Calculated properties

compound  symmetry  system  theory  remark  result  experimental value
Pb2CdMnS2Br4  C2/m, monoclinic  -  r2SCAN+U+rVV10  -  maximum local magnetic moment 4.45 μ_B; spontaneous magnetization 0.00 T; energetic preference for ferromagnetism over the lowest-lying alternative ordering -3.2 meV per magnetic atom  -
Cs3VTe4  Cmc2_1, orthorhombic  -  r2SCAN+rVV10  -  largest eigenvalue of κ_lat (r2SCAN, phonon BTE, T = 300 K) 0.24 W m⁻¹ K⁻¹  -
LiPdF5  C2/c, monoclinic  -  r2SCAN meta-GGA  -  formation energy from the elements -1.9 eV per atom  -
Na4Pd2TeSe2S  Cm  -  HSE06 with spin-orbit coupling  -  energy gap Eg from the HSE06 hybrid functional with spin–orbit interaction 1.43 eV; VB-edge spin splitting Δv from HSE06 54 meV; linear spin-splitting coefficient at the valence band maximum (HSE06) 0.29 eV Å; relative weight of the Rashba component in the HSE06 valence-band-edge spin texture 10 %; fraction of the valence-band-edge spin texture along a single axis (HSE06) 75 %; HSE06 overall share of valence-band-edge spins along a single axis 75 %  -
SrCuBS4  P42/mnm  -  r2SCAN meta-GGA  -  magnetic moment per atom 0.0 μB per atom  -
La2GeS  I41/amd  -  r2SCAN meta-GGA  -  formation energy from the elements -1.7 eV per atom  -
orthorhombic CaTiO3  -  -  r2SCAN meta-GGA  -  shear modulus μ 113 GPa; Young's modulus E 283 GPa  shear modulus = 105.5 GPa (polycrystal, pulse-echo ultrasonics)
PbBrF  P4/nmm  (001) surface  r2SCAN meta-GGA  -  specific surface energy 0.1 J m⁻²  -
MgNiMnF6  P4_2nm, tetragonal  -  r2SCAN+U  -  atomic volume 12 A^3/atom  -
LiLa3Y3Al3Te2Se12  P3, trigonal  -  r2SCAN+rVV10  -  theoretical density 5.32 g/cm^3; energy relative to the most stable decomposition products 47 meV/atom; cohesive energy per atom 4.91 eV per atom  -
ScAuSi  F-43m, cubic  (111) facet  r2SCAN meta-GGA  may be polar  specific surface energy 1.0 J m⁻²  -
BaNiF6  R-3m, rhombohedral  -  r2SCAN meta-GGA  -  bulk modulus B 59 GPa  -
GaCrVO4Cl  C2/m, monoclinic  temperature: 300  HSE06 hybrid DFT  without scattering by spins  BTE-calculated κ_latt in the direction of easiest heat flow at 300 K (DFT-HSE06) 34.19 W m⁻¹ K⁻¹; κL,avg (300 K, isotopically pure, BTE, HSE06) 17.40 W m⁻¹ K⁻¹; a-axis lattice thermal conductivity at 300 K (BTE, HSE06) 10.56 W m⁻¹ K⁻¹; b-axis lattice thermal conductivity at 300 K (HSE06, phonon BTE) 34.19 W m⁻¹ K⁻¹; HSE06 lattice thermal conductivity κ_lat in the c direction at 300 K from the phonon Boltzmann equation 6.26 W m⁻¹ K⁻¹  -
SF4  P-421m  -  BSE on r2SCAN  -  linear dichroism in S K-edge XAS 0.99 Mb; redshift of the first sulfur K-edge peak from the conduction band onset by the Bethe-Salpeter equation 7.8 eV  -
CoZn  C2221  (310) surface  r2SCAN meta-GGA  -  vacuum work function 4.3 eV  -
Bi17As2  R3m  -  r2SCAN+rVV10  -  atomic volume 34 A^3/atom  -
Ca3FeSb  Pm-3m, cubic  -  r2SCAN meta-GGA  -  atomic volume 30 A^3/atom  -
CdZnO2  I-42d, tetragonal  -  HSE06 hybrid DFT  -  formation energy from the elements -1.3 eV per atom  -
Ti2N2F  C2/m, monoclinic  -  r2SCAN meta-GGA  -  formation energy from the elements -2.2 eV per atom  -
Cs2CdSnSe4  C2/c, monoclinic  temperature: 300  Boltzmann equation in PET-MAD, on a structure that the potential relaxed and DFT didn't  -  proportion of lattice thermal conductivity due to interband phonon tunnelling at 300 K (Boltzmann transport, machine-learned interatomic potential) 54.38 %; proportion of heat-carrying phonon scattering due to 4-phonon interactions at 300 K (Peierls-Boltzmann equation, machine-learning force field) 20.3 %; phonon mean free path at 50% cumulative lattice thermal conductivity at 300 K (BTE, machine-learning potential) 7.4 nm; lattice thermal conductivity along the a axis at 300 K from the Boltzmann transport equation with a machine learning interatomic potential 0.24 W m⁻¹ K⁻¹; κph,b (300 K, MLIP + BTE) 0.25 W m⁻¹ K⁻¹; phonon thermal conductivity along the c axis at 300 K from the BTE with an ML potential 0.20 W m⁻¹ K⁻¹  -
SrThP2  R-3m, rhombohedral  -  r2SCAN+rVV10  -  atomic volume 27 A^3/atom  -
CaTi2O4  Cmcm, orthorhombic  -  Boltzmann equation in the hybrid HSE06  -  off-diagonal share of the phonon thermal conductivity at 300 K calculated with HSE06 4.00 %; mean relative phonon linewidth at 300 K (HSE06) 1.4 %  -
MgZnSiO4  R3, rhombohedral  -  HSE06 hybrid DFT  -  theoretical minimum direct energy gap 5.47 eV  -
chalcopyrite TlAgS2  -  -  r2SCAN meta-GGA  -  magnetic moment per atom 0.0 μB per atom  -